Calculated properties

With DFT (r2SCAN), we obtain for Ca2BeSi2O7 (P-421m) a magnetic moment per atom of 0.00 μB per atom.
With DFT (r2SCAN), we obtain for the Co-Ni compound Co₃Ni₅ (Cmmm, No. 65) a magnetic moment per atom of 1.16 μB per atom.
With DFT (r2SCAN), we obtain for monocalcium aluminate (Cmcm, No. 63) a magnetic moment per atom of 0.00 μB per atom.
With hybrid DFT (HSE06), we obtain for the calcium gallium oxide Ca₃Ga₄O₉ (Cmm2, No. 35) a computed band gap of 4.43 eV.
With RPBE, we obtain for a (130) slab of titanium tantalum carbide Ti₂TaC₃ (Immm, No. 71) (remark: on (130), O next to Ta, H to C and Ta) an activation barrier E_a for dissociating gaseous H₂O on the surface, calculated with the RPBE functional of 0.22 eV, a RPBE activation energy for H₂O* dissociation of 0.54 eV and an E_TS for H₂O dissociation in RPBE of 0.22 eV.
Calculations on malayaite (CaSnSiO₅) with r2SCAN+U, scaled to measurement yield a r²SCAN+U emission energy E_em of Mn²⁺ of 2.08 eV.
With DFT (r2SCAN), we obtain for Cu16 Fe7 Pd1 Se32 Sn8 (I4̄2m, No. 121) (remark: the magnetic order is undecided) a largest site-resolved magnetic moment of 3.29 μ_B, a saturation magnetic polarisation J_s of 0.08 T and an energy change from FM to the most stable non-FM ordering of -2 meV per magnetic atom.
With hybrid DFT (HSE06), we obtain for Sr2Ta2O7 (Cmc21) a computed band gap of 4.49 eV. As measured, Sr2Ta2O7 (Cmcm) has a band gap of 4.6 eV.
With DFT (r2SCAN), we obtain for the (10-11) surface of SrAs2O6 (P-31m) an E_surf of 0.73 J/m².
With an optimally tuned hybrid (PBE-based), we obtain for Ga7AlP8 (F-43m) an optimally tuned short-range exact-exchange fraction of 25.6 % and a second central moment of the Wannier function used in the tuning procedure of 3.24 Å².
With r2SCAN+rVV10, we obtain for calcium orthogermanate (Pnma, No. 62) a magnetic moment per atom of 0.00 μB per atom.
Calculations on a (213̄1) slab of Mg-Ag-Zn compound MgAg₁₂Zn₆ (R3̄, No. 148) with DFT (r2SCAN) yield an E_surf of 1.01 J/m².
Calculations on Hf3Tc2Au (P4/mmm) with DFT (r2SCAN) yield a magnetic moment per atom of 0.00 μB per atom.
Calculations on a (100) slab of O1 Si1 Sr3 (Pnma, No. 62) with r2SCAN+rVV10 yield an E_surf of 0.76 J/m².
Calculations on scheelite-type calcium tungstate with HSE06 (on a learned potential's structures, which DFT didn't relax again where its forces were small, with any size correction from that potential's own relaxations, and in HSE06's lattice) yield a HSE06 diffusion barrier for interstitial copper along the most favourable path of 1.012 eV.
With DFT (r2SCAN), we obtain for the (100) surface of La2Au3In5 (Cmc21) (remark: on (100), N next to La, H to In and La) an activation barrier E_a for dissociative adsorption of NH₃(g) calculated with the r2SCAN functional of 0.02 eV, a dissociation barrier of adsorbed NH₃ (r2SCAN) of 1.06 eV, an E_TS for NH₃ dissociation in r2SCAN of 0.015 eV and an energy of dissociatively adsorbed NH₃ with adjacent fragments, using the r²SCAN functional of -1.18 eV.